Calculated properties

Compound	Space group	Case	Theory	Remark	Result	experimental value
rutile MnF2	P4_2/mnm	neutral V_{F} defect, 24-atom cell	DFT-r2SCAN	-	average outward movement of the atoms coordinating the defect site -0.104 Å; maximum host-atom displacement Δr_max 0.159 Å	-
Zr3GeO8	I-42m	-	HSE06@PBE	-	calculated E_gap 6.14 eV	-
LaSi2TaO8	I-4m2	-	MACE-MPA-0 (machine-learned potential)	-	stiffness matrix element C44 54.83 GPa; Poisson's ratio (Hill) 0.329; isotropic aggregate VP 6.857 km/s; polycrystalline shear wave velocity 3.458 km/s; Debye temperature from elastic constants 502.8 K	-
zinc-blende BP	F-43m	(110) surface, 8.0 Å film	WC	-	ionization energy 5.67 eV	-
ordered Al1.5Ga0.5O3	Cm	-	DFT-PBE	-	cell volume per atom 9.9 Å³ per atom	-
K2TiF6	P-3m1	-	SCAN	-	cell volume per atom 14.1 Å³ per atom	volume = 14.63 Å³/atom (diffraction)
YAl2InN4	Cmmm	-	DFT-PBE	doubtful	direction-averaged optical dielectric constant 7.922; zero-frequency electronic refractive index (directional average) 2.815	-
ordered Al0.5Ga0.5F3	P4/mmm	-	DFT-PBE	doubtful: it includes the strain energy of another functional's geometry	enthalpy of mixing ΔH_mix from the Pm-3m end members AlF3 and GaF3 9.640 meV/atom	-
ordered Ta0.5Nb0.5C	P4/mmm	(110) slab, 6.7 Å film	DFT (LDA)	doubtful	DOS near EF (about ±0.2 eV) 0.421 states/eV per atom	-
Zn5SSe3Te	Imm2	-	DFT-PBEsol	-	cell volume per atom 22.7 Å³ per atom	-
Ga5AlN6	P3m1	P substituting for N (site 5 of 6), 1 in 24	HSE06@PBE	-	calculated widest gap in the density of states around EF 2.614 eV; calculated energy separation between the highest filled and lowest empty states 2.614 eV	-
Zr2NbC2N	P-3m1	(10-10) slab, 8.4 Å film	DFT-PBEsol	-	DOS near EF (about ±0.2 eV) 0.425 states/eV per atom	-